Simulation summary

| Compound | Symmetry | Case | Functional | Remark | Result | experimental value |
|---|---|---|---|---|---|---|
| cubic Lu₂AgTl | Fm-3m, No. 225 | at 6 GPa | DFT-PBEsol | - | density of states within about 0.2 eV of the Fermi level 0.755 states/eV per atom; mean Fermi velocity 2.834 10⁵ m/s | - |
| tetragonal CuO | P4₂/mmc, No. 131 | at 6 GPa | vdW-DF-cx | - | density of states within about 0.2 eV of the Fermi level 0.568 states/eV per atom; mean Fermi velocity 2.911 10⁵ m/s | - |
| Ga-I | - | +1% biaxial strain in the (100) plane | DFT-PBEsol | doubtful: the k-mesh, or the interpolation on it, may be too coarse | energy relative to the unstrained cell 0.833 meV/atom; mean in-plane stress, positive in tension 0.648 GPa | - |
| tetragonal CaMnBi₂ | P4/nmm, No. 129 | +4.5% shear strain between [110] and [001] | DFT-r2SCAN | not the ground state | density of states within about 0.2 eV of the Fermi level 0.541 states/eV per atom; spin polarisation near the Fermi level -26.17 %; largest spin moment on one atom 4.130 μB | unstrained CaMnBi2 (P4/nmm): ordered moment = 3.73 μB (for Mn, 10 K, neutron powder diffraction) |
| LiBiCl₄ | - | 2D sheet | DFT-PBEsol | - | mean distance to the nearest neighbour 2.630 Å; height between the outermost atoms 3.091 Å; lattice constant a 3.906 Å; lattice constant b 6.647 Å; mean distance from the Li site to its 6 nearest neighbours 2.618 Å | - |
| Ir2Pt2GeSi3 | Pm | - | PET-OMat-S (machine-learned potential) | - | bulk modulus 181 GPa | - |
| monoclinic CuIn₂Sn₂ | C2/c, No. 15 | -0.5% biaxial strain in the (100) plane | SevenNet-l3i5 (machine-learned potential) | - | energy relative to the unstrained cell 0.189 meV/atom; mean in-plane stress, positive in tension -0.245 GPa | - |
| tetragonal ordered Sc₀.₇₅In₀.₂₅N | P4/mmm, No. 123 | - | DFT-r2SCAN | - | theoretical smallest direct gap 0.723 eV | - |
| cubic ordered In₀.₅Al₀.₅As | F-43m, No. 216 | - | DFT-PBEsol | - | energy of formation -0.3 eV per atom | - |
| cubic SrPbCrNbO₆ | F-43m, No. 216 | -2.25% biaxial strain in the (001) plane | DFT-PBE | - | largest spin moment on one atom 2.217 μB; energy relative to the unstrained cell 14.31 meV/atom; mean in-plane stress, positive in tension -8.321 GPa | - |
| rhombohedral PbZnSSe | R3m, No. 160 | - | GLLB-SC | - | theoretical band gap 2.2 eV | - |
| monoclinic MnCr₂Te₄ | C2/m, No. 12 | - | DFT-PBEsol | - | net moment 0.2 μB per atom | - |
| L10 NiFe | P4/mmm, No. 123 | +3% biaxial strain in the (100) plane, other dimensions held | DFT-PBEsol | without LO-TO splitting | top optical phonon 260 cm⁻¹ | - |
| cubic ZrTe | Fm-3m, No. 225 | - | DFT-PBE | doubtful | mean Fermi velocity 6.264 10⁵ m/s | - |
| rhombohedral Pb₃LaTa₃O₁₂ | R3m, No. 160 | +2% uniaxial strain along [0001] | PET-OMAD-S+D3(BJ) (machine-learned potential) | - | energy relative to the unstrained cell 2.377 meV/atom; uniaxial stress, positive in tension 2.602 GPa | - |
| rhombohedral Li₂Co₃TaO₈ | R-3m, No. 166 | - | MACE-MPA-0 (machine-learned potential) | - | lowest optical phonon at the zone centre (negative if imaginary) 93.78 cm⁻¹ | - |